Calculated properties

Calculations on a V_Se⁰ center in ThOSe (space group P4/nmm) (24-atom cell) with PBEsol (remark: doubtful: the moment doesn't fit the electron count, so bands are partly filled on this k-mesh) yield a calculated largest E_g near the Fermi energy of 1.050 eV and a calculated energy of the lowest unoccupied state relative to the highest occupied state of 0.000 eV. Experiment gives undoped ThOSe (P4/nmm) a band gap of 1.65 eV (single crystal, single-crystal optical absorption).

With PBE0, we obtain for Mn substituting for Sc (site 3 of 3) in YSc3AlN5 (space group Cm) (1 in 9) (remark: doubtful) a calculated largest E_g near the Fermi energy of 1.966 eV.

With PW91, we obtain for NiO (space group R-3m) a calculated largest E_g near the Fermi energy of 0.994 eV and a calculated energy of the lowest unoccupied state relative to the highest occupied state of 0.994 eV. Experiment gives it a band gap of 3.5 eV (4 K, optical reflectivity).

With PBEsol, we obtain for InAlO₃ (space group C2/m) a calculated largest E_g near the Fermi energy of 2.234 eV and a calculated energy of the lowest unoccupied state relative to the highest occupied state of 2.234 eV.